Calculated properties

We ran PET-OMAD-S (machine-learned potential) on W2TaNbC4 (Pmmm, orthorhombic) and found that its cell volume per atom is 10.6 A^3/atom.
We ran SevenNet-l3i5 (machine-learned potential) on La2SnN (R-3m, rhombohedral) and found that its cell volume per atom is 24.6 A^3/atom.
We ran vdW-DF3-opt1 on HfRhPdCu (Pmmm) and found that its cell volume per atom is 14.7 A^3/atom.
We ran MACE-MPA-0 (machine-learned potential) on SrZn4S5 (C2/m, monoclinic) and found that its cell volume per atom is 19.4 A^3/atom.
We ran r²SCAN on Nb2AuC (R-3m, rhombohedral) ((10-10) biaxial strain, ε = +1.5%) and found that its cell volume per atom is 15.3 A^3/atom.
We ran GGA-PBEsol on CaLaBiTe (R3m) and found that its cell volume per atom is 33.6 A^3/atom.
When BaZnBiF (P4/nmm, tetragonal) is calculated with LDA, the cell volume per atom is 23.1 A^3/atom.
We ran MACE-MPA-0 (machine-learned potential) on FeAl (Pm-3m) and found that its cell volume per atom is 11.7 A^3/atom. In experiments on FeAl (Pm-3m), the volume is 12.32 Å³/atom (diffraction).
When Rh3Al (I4/mmm, tetragonal) is calculated with GGA-PBEsol, the cell volume per atom is 13.5 A^3/atom.
We ran GGA-PBEsol on TaGaF6 (Fm-3m, cubic) and found that its cell volume per atom is 22.6 A^3/atom.
We ran HSE06 on Sr3PN (Cm, monoclinic) and found that its cell volume per atom is 27.6 A^3/atom.
We ran N12 on Fe2Al3 (I4/mmm, tetragonal) and found that its cell volume per atom is 11.9 A^3/atom.
We ran GGA-PBEsol on PbSi3C3Sn (Pm) (+2% biaxial strain in the (001) plane) and found that its cell volume per atom is 16.1 A^3/atom.
We ran SCAN0 on MgHfN2 (R-3m, rhombohedral) (pressure: 2.5 GPa) and found that its cell volume per atom is 10.8 A^3/atom.
When Ga2TeS (P63mc, hexagonal) ((0001) biaxial strain, ε = +0.8%) is calculated with rVV10, the cell volume per atom is 27.3 A^3/atom.
When C11b Cr2Al ((110) biaxial strain, ε = -0.8%) is calculated with optB88-vdW, the cell volume per atom is 12.4 A^3/atom.
When Zr2V3Mn (R-3m) is calculated with r²SCAN, the cell volume per atom is 15.8 A^3/atom.
When Rb2CaMgSb2 (P-4m2, tetragonal) is calculated with AM05+SOC, the cell volume per atom is 37.0 A^3/atom.
When Pb2SnSeTe2 (Cm, monoclinic) is calculated with SG4, the cell volume per atom is 30.6 A^3/atom.
We ran GGA-PBEsol on Ca2Zr3O8 (C2/m, monoclinic) and found that its cell volume per atom is 14.1 A^3/atom.
We ran GGA-PBEsol on CaMnF6 (R-3, rhombohedral) (-3% [0001] uniaxial strain) and found that its cell volume per atom is 14.9 A^3/atom.
When BaZn2GaSn (Fmm2, orthorhombic) is calculated with PET-OMat-S (machine-learned potential), the cell volume per atom is 24.7 A^3/atom.
When Pb5SSe2Te2 (R3m, rhombohedral) is calculated with r²SCAN, the cell volume per atom is 30.9 A^3/atom.
When cubic perovskite YAlO3 is calculated with SevenNet-l3i5 (machine-learned potential), the cell volume per atom is 10.3 A^3/atom. When YAlO3 (P63/mmc) is measured, the volume is 12.34 Å³/atom (diffraction).